With r2SCAN+rVV10, we obtain for AgBiS2 in #62 a mean atomic volume of 24.6 A^3/atom. When AgBiS2 (P-3m1) is measured, the volume is 22.79 Å³/atom (diffraction).

Calculations on Zr5O2N5 in #12 with r2SCAN meta-GGA yield a net magnetic moment μ of 0.00 μ_B/atom.

Calculations on Ho8PtCu8Pb7 in Fmm2 with r2SCAN meta-GGA yield a mean atomic volume of 21.7 A^3/atom.

Calculations on the (101) surface of YAsTe in Pnma with band alignment in G0W0 (on r2SCAN's bands) yield an IP (G0W0) of 4.70 eV and a one-shot GW electron affinity at the most stable facet of 4.13 eV.

Calculations on MgP2O6 in #15 with HSE06 hybrid DFT yield a mean atomic volume of 11.4 A^3/atom.

With r2SCAN meta-GGA, we obtain for ZrNbN2 in #123 a mean atomic volume of 11.4 A^3/atom.

Calculations on tetragonal PtO with DFT (PBEsol) yield a crystal density of 13.83 g/cm3, an energy relative to the most stable decomposition products of 174 meV atom⁻¹ and a Fermi-level density of states of 0.22 per eV per atom. Measurements on it find a density of 14.1 g/cm³.

With r2SCAN+rVV10, we obtain for ordered HgSe0.8S0.2 in #160 a bulk modulus B of 55 GPa.

With r2SCAN meta-GGA, we obtain for Sr2RhZn in #11 an elastic shear modulus of 19 GPa and a tensile modulus of 47 GPa.

Calculations on the (012) facet of Y2PtGe in #11 with r2SCAN meta-GGA yield a surface energy γ of 1.10 J/m².

Calculations on BiGaO4 in #65 with r2SCAN meta-GGA (remark: with most of the surface rearranged) yield an elongation of the crystal's equilibrium form of 1.15, an equilibrium crystal shape (ECS) flatness of 1.248, a percentage of total facet area from the dominant form in the equilibrium morphology of 74 %, an average surface energy γ_avg of the Wulff particle of 0.67 J/m², a formation energy at a particle size of 5 nm of -1.282 eV atom⁻¹ and a sphericity Ψ of the equilibrium particle shape of 0.86.

Calculations on the (100) facet of Sc3S4 in #139 with r2SCAN meta-GGA (remark: on (100), N next to Sc, H to S) yield an E_a(NH3* dissociation, r2SCAN) of 1.61 eV, a r²SCAN barrier height E_b for dissociative chemisorption of gaseous NH3 of 0.56 eV, an E_FS(NH3 dissociation, adjacent fragments, r²SCAN) of 0.14 eV and a TS energy for NH3 bond scission calculated with the r2SCAN meta-GGA of 0.558 eV.

With r2SCAN+rVV10, we obtain for SrTiGeO5 in #14 a crystal density of 4.73 g/cm3, an energy relative to the most stable decomposition products of 3 meV atom⁻¹ and a crystal binding energy relative to isolated atoms of 6.06 eV atom⁻¹.

With r2SCAN+rVV10, we obtain for Cu2CdGeTe4 in I-4 a bulk modulus B of 54 GPa.

With r2SCAN meta-GGA, we obtain for ScMg2Al in #47 an E_f of -0.20 eV atom⁻¹.

With r2SCAN+U, we obtain for the (0001) facet of BaMn2Fe4O11 in #194 (remark: may be polar) a surface energy γ of 1.06 J/m².

With r2SCAN meta-GGA, we obtain for Ti2V2C3 in #166 an elastic shear modulus of 152 GPa and a tensile modulus of 377 GPa.

Calculations on the (101) facet of Cu8Mg4Ge4SbTe15 in #8 with r2SCAN meta-GGA yield a surface energy γ of 0.40 J/m².

Calculations on alpha-MgCl2 in #166 with r2SCAN+rVV10 yield a calculated E_g of 6.35 eV. Experimentally, it has a band gap of 7.5 eV (estimated from Cl K X-ray emission and absorption spectra).

With DD-r2SCANH with spin-orbit coupling, we obtain for AsN9 in P21/c a calculated E_g of 6.05 eV.

With r2SCAN+rVV10, we obtain for Hf4CuSi4 in #12 an elastic shear modulus of 108 GPa and a tensile modulus of 266 GPa.

With r2SCAN meta-GGA, we obtain for Zr15RuSi16 in #5 a mean atomic volume of 17.4 A^3/atom.

Calculations on Ta3GaC2 in #194 with r2SCANh yield a mean atomic volume of 13.1 A^3/atom.

With r2SCAN meta-GGA, we obtain for InSiS3 in #148 an elastic shear modulus of 16 GPa and a tensile modulus of 40 GPa.

Calculations on ordered SiSe0.25S0.75 in #2 with r2SCAN+D4 yield an area-normalized exfoliation energy of 30.9 meV/Å^2, a single-layer E_vac − E_VBM (E_vac − E_F for a metal) of 5.447 eV, an areal magnetization of an isolated monolayer of 0 μB per nm², a calculated difference between the minimum direct gap and the fundamental band gap of the freestanding monolayer of 0.06 eV and a calculated E_g(monolayer) − E_g(bulk) of 1.51 eV.

Calculations on Co3Si in P63/mmc with r2SCAN meta-GGA yield a crystal density of 8.03 g/cm3, an energy relative to the most stable decomposition products of 96 meV atom⁻¹, a crystal binding energy relative to isolated atoms of 4.86 eV atom⁻¹ and a Fermi-level density of states of 0.57 per eV per atom.

With HSE06 hybrid DFT, we obtain for Ag3AuGa20S32 in I-42m an E_f of -0.73 eV atom⁻¹.

Calculations on the (20-21) surface of Ti2Sn in P-62m with r2SCAN meta-GGA (remark: perhaps lowered by a distortion) yield a surface energy γ of 1.39 J/m².

With r2SCAN meta-GGA, we obtain for K2MgO2 in #72 a mean atomic volume of 16.8 A^3/atom.

With HSE06 hybrid DFT, we obtain for CaHf(BO3)2 in #148 a mean atomic volume of 11.3 A^3/atom.

Calculations on CuIn3P2Te2 in #115 with a search for surface states (r2SCAN) yield a calculated extension of empty surface states into the gap from the conduction band edge of 0.00 eV, a calculated in-gap extent of occupied surface states above the bulk VBM of 0.00 eV and a calculated total in-gap energy width of surface states of 0.00 eV.

With r2SCAN meta-GGA, we obtain for LaMnSi in #129 an elastic shear modulus of 41 GPa and a tensile modulus of 100 GPa.